compound & space group & system & functional & remark & magnetic moment [μB per atom] & measured \\
\hline
NiFe & Pm-3m & - & DFT-PBE & - & 1.73 & Fe0.5Ni0.5 (alloy, Fm-3m): saturation moment per atom = 1.56 μB (single crystal, 300 K, disordered, volume magnetization) \\
trigonal CoAu2In3 intermetallic & P3m1, trigonal & - & DFT-PBEsol & - & 0.24 & - \\
CoGaSn & I4mm & - & DFT-PBEsol & - & 0.14 & - \\
rhombohedral NiAg intermetallic & R-3m, rhombohedral & using the NiCu cell parameters & DFT-r2SCAN & - & 0.07 & - \\
monoclinic PtPdNi2 intermetallic & C2/m, monoclinic & -1% strain applied along the [100] axis & BLYP & - & 0.53 & - \\
L10 CoPd & - & - & DFT-PBEsol & - & 1.11 & CoPd (alloy, Fm-3m): saturation moment per atom = 1.165 μB (magnetic induction) \\
cobalt bromide & - & nanosheet, using the CoCl2 cell parameters & DFT (LDA) & - & 0.91 & - \\
cubic iron(III) fluoride & Pm-3m, cubic & - & DFT-PBEsol & - & 1.23 & - \\
tetragonal FeGa2Te4 (iron gallium telluride) & P-42m, tetragonal & -1% isotropic strain within the (001) plane & DFT-PBE & - & 0.00 & - \\
cubic Mn7Co intermetallic & Im-3m, cubic & - & DFT (LDA) & - & 0.00 & - \\
trigonal Ba2TiVS6 (barium titanium vanadium sulfide) & P-3m1, trigonal & - & DFT (LDA) & - & 0.01 & - \\
trigonal W3FeB8 (tungsten iron boride) & P3m1, trigonal & - & DFT-PBE & - & 0.11 & - \\
trigonal ScGdO3 (scandium gadolinium oxide) & P3m1, trigonal & - & LDA (VWN) & - & 1.40 & - \\
MnCoSeTe & - & nanosheet & DFT-PBE & doubtful & 0.44 & - \\
orthorhombic TaCoAl2 intermetallic & Fmmm, orthorhombic & -1.6% strain applied along the [010] axis & DFT-PBEsol & - & 0.00 & - \\
orthorhombic LaTi2AlO6 (lanthanum titanium aluminum oxide) & Pmn2_1, orthorhombic & - & DFT-HSE06 & - & 0.20 & - \\